{"formula": "LiBi2SbO6", "sg": "C2/c", "xc": "HSE06 hybrid DFT", "heat of formation [eV atom⁻¹]": -1.39}
{"formula": "MnSnF6", "sg": "R-3", "xc": "r2SCAN+U", "average volume per atom [A^3/atom]": 14.4, "experimental value": "volume 14.93 Å³/atom (diffraction)"}
{"formula": "ScY₂B₄N", "sg": "R-3m", "xc": "GGA-PBE", "heat of formation [eV atom⁻¹]": -0.90}
{"formula": "NiCo₃H₂", "sg": "P-3m1", "xc": "r2SCAN+rVV10", "ρ [g/cm^3]": 8.51, "cohesion energy [eV atom⁻¹]": 4.05, "density of states at the Fermi level [per eV per atom]": 0.551}
{"formula": "RhCo₂Se₄", "sg": "Imma", "xc": "r2SCAN+rVV10", "average volume per atom [A^3/atom]": 18.5}
{"formula": "EuB₆ (europium hexaboride)", "sg": "Pm-3m", "xc": "r2SCAN meta-GGA", "bulk elastic modulus [GPa]": 158, "experimental value": "bulk modulus 141 GPa"}
{"formula": "rhombohedral perovskite lanthanum orthochromite", "xc": "r2SCAN meta-GGA", "energy of the lowest non-altermagnetic order relative to the lowest altermagnetic order [meV per magnetic atom]": 23.3, "maximum altermagnetic splitting ΔE_max [eV]": 0.12}
{"formula": "AcCs₂Br₅", "sg": "Cmcm", "xc": "r2SCAN+rVV10", "ρ [g/cm^3]": 4.44, "formation energy ΔE_cp relative to the most competing phases [meV/atom]": 41, "cohesion energy [eV atom⁻¹]": 3.81}
{"formula": "Au₂Er₇Po₂", "sg": "Imm2", "xc": "r2SCAN meta-GGA", "heat of formation [eV atom⁻¹]": -0.82}
{"formula": "Be₂NH", "sg": "R-3m", "xc": "r2SCAN meta-GGA", "magnetization M [μ_B/atom]": 0.00}
{"formula": "Sr₂SO₄F₂", "sg": "C2/c", "xc": "r2SCAN meta-GGA", "calculated band gap [eV]": 6.45}
{"formula": "CuYS₂", "sg": "Pnma", "xc": "r2SCAN meta-GGA", "calculated band gap [eV]": 1.91}
{"formula": "FeNiBr₄", "sg": "P2₁", "xc": "r2SCAN+U+rVV10", "ρ [g/cm^3]": 4.88}
{"formula": "GaTlCs₂F₆", "sg": "Fm-3m", "xc": "GGA-PBEsol", "magnetization M [μ_B/atom]": 0.00}
{"formula": "V₄LiOF₇", "sg": "P4mm", "xc": "r2SCAN+U", "magnetization M [μ_B/atom]": 0.00}
{"formula": "NaMgF₃ (sodium magnesium trifluoride)", "sg": "Pnma", "xc": "GGA-PBE", "average volume per atom [A^3/atom]": 11.8, "experimental value": "volume 11.18 Å³/atom (150 K, diffraction)"}